Computed values

SrAu2Al2 [I4/mmm], (100) surface, 8.6 Å film by rev-vdW-DF2 -> electronic density of states near the Fermi level (within about 0.2 eV) 0.602 states/eV per atom
CaPb2SnTe2S2 [P2/m, No. 10] by SCAN (remark: doubtful: it includes the strain energy of another functional's geometry) -> E_f -0.77 eV atom⁻¹
Pt3SSe3Te2 [Cm, No. 8], Br_{Te} defect (site 2 of 2), 1 in 12 by HSE06+D3(BJ) -> substitution energy E_sub 0.85 eV
NaCu2H2Se2O10 [C2/m], neutral H vacancy, 34-atom cell by revPBE0 -> calculated gap between the highest occupied and lowest unoccupied levels 1.272 eV, total spin magnetic moment of the cell 1 Bohr magnetons, maximum atom-resolved spin moment 0.584 Bohr magnetons
Cd3ZnSn2O8 [Pm, No. 6] by r2SCAN meta-GGA -> cell length a 5.453 Å, unit-cell parameter b 3.163 Å, c-axis length 9.950 Å
ScTaFe4 [F-43m, No. 216], Vac_{Ta} (q = 0) defect, 24-atom cell by DFT (PBEsol) -> electronic density of states near the Fermi level (within about 0.4 eV) 1.011 states/eV per atom, spin polarisation in the vicinity of the Fermi level -7.11 %, total spin magnetic moment of the cell 21.41 Bohr magnetons, maximum atom-resolved spin moment 1.586 Bohr magnetons
filled skutterudite NdFe4P12, C_{i} (q = 0) defect, 34-atom cell, from the pure elements by optPBE-vdW (remark: doubtful: it includes the strain energy of another functional's geometry) -> E_f 2.90 eV
La5Pt2Sn [Fmmm, No. 69], Y_{La} defect (3-fold site), 1 in 20 by rev-vdW-DF2 -> electronic density of states near the Fermi level (within about 0.4 eV) 1.029 states/eV per atom
SrMgAg, (100) film, about 9 Å thick (on the ordered crystal's own axes) by DFT (PBEsol) -> vacuum work function 3.04 eV
KNaPdSe2 [Cmc21] by r2SCAN meta-GGA (remark: doubtful: it includes the strain energy of another functional's geometry) -> E_f -1.00 eV atom⁻¹
Sc2InS [R-3m, No. 166] by r²SCAN+D3(BJ) -> volume per atom 20.5 A^3/atom
Li2HfTeO6 [R3], neutral Hf vacancy, 70-atom cell by r2SCAN meta-GGA -> calculated width of the largest electronic gap close to E_F 2.747 eV, calculated gap between the highest occupied and lowest unoccupied levels 0.000 eV; vs expt.: undoped Li2HfTeO6 (R3): band gap 3.98 eV (powder)